[GGA-PBE] PdSi2 in P63/mmc: average DOS within approximately ±0.2 eV of the Fermi level = 0.434 states/eV per atom
[GGA-PBE] Ni in Fm-3m: average DOS within approximately ±0.2 eV of the Fermi level = 1.687 states/eV per atom, ⟨vF⟩ = 2.863 10⁵ m/s, spin polarization near the Fermi level = -79.72 %, largest atomic spin magnetic moment = 0.679 μB; vs lab value: ordered moment 0.6 μB (for Ni, reduced to saturation at 0 K)
[rev-vdW-DF2] PtSbSe3 in C2/m: average DOS within approximately ±0.2 eV of the Fermi level = 0.432 states/eV per atom
[GGA-PBEsol] Sn2FeNiSm in I-4m2: average DOS within approximately ±0.2 eV of the Fermi level = 2.592 states/eV per atom, spin polarization near the Fermi level = 60.91 %, largest atomic spin magnetic moment = 5.436 μB
[GGA-PBEsol] Sn2Ge3Si3 in Pm (remark: doubtful): average DOS within approximately ±0.2 eV of the Fermi level = 0.073 states/eV per atom
[GGA-PBEsol] InCo2Zr2 in P4/mbm, +1.5% uniaxial strain along [100] (remark: doubtful: the k-mesh, or the interpolation on it, may be too coarse): average DOS within approximately ±0.2 eV of the Fermi level = 0.899 states/eV per atom
[GGA-PBE] Al2Ni in C2/m: average DOS within approximately ±0.2 eV of the Fermi level = 0.341 states/eV per atom
[GGA-PBE] HgPbSTe in P4/mmm: average DOS within approximately ±0.2 eV of the Fermi level = 0.350 states/eV per atom
[GGA-PBEsol] MnCuGa2 in P4/mmm: average DOS within approximately ±0.2 eV of the Fermi level = 0.390 states/eV per atom, ⟨vF⟩ = 5.021 10⁵ m/s, spin polarization near the Fermi level = 18.11 %, largest atomic spin magnetic moment = 2.367 μB
[LDA] Pd2Au in Immm, +6.75% shear strain between [100] and [010]: average DOS within approximately ±0.2 eV of the Fermi level = 1.308 states/eV per atom
[rSCAN] YHF in F-43m, on the lattice of ScHF: average DOS within approximately ±0.2 eV of the Fermi level = 0.329 states/eV per atom, ⟨vF⟩ = 5.149 10⁵ m/s
[rev-vdW-DF2] Sn3Ge2 in R-3m: average DOS within approximately ±0.2 eV of the Fermi level = 0.542 states/eV per atom
[GGA-PBE] Fe3Co3Ga2C in P4mm, at 1.5 GPa: average DOS within approximately ±0.2 eV of the Fermi level = 0.664 states/eV per atom, spin polarization near the Fermi level = -64.13 %, largest atomic spin magnetic moment = 2.293 μB
[revPBE+D3(BJ)] α-Tl: average DOS within approximately ±0.2 eV of the Fermi level = 0.437 states/eV per atom, ⟨vF⟩ = 11.01 10⁵ m/s, Voigt–Reuss–Hill shear modulus = 7.46 GPa, Young's modulus (Voigt–Reuss–Hill average) = 20.74 GPa, C11 = 35.80 GPa, C12 = 28.14 GPa; vs lab value: shear modulus 2.67 GPa, Young's modulus 8 GPa (298 K), C11 40.8 GPa (hexagonal, single crystal, 298 K, adiabatic), C12 35.4 GPa (hexagonal, single crystal, 298 K, adiabatic)
[GGA-PBE] Cu2MgS2Se in P3m1: average DOS within approximately ±0.2 eV of the Fermi level = 0.788 states/eV per atom
[SCAN] Cu2AlCo in P4mm: average DOS within approximately ±0.2 eV of the Fermi level = 0.460 states/eV per atom, ⟨vF⟩ = 4.846 10⁵ m/s, spin polarization near the Fermi level = -29.56 %, largest atomic spin magnetic moment = 1.134 μB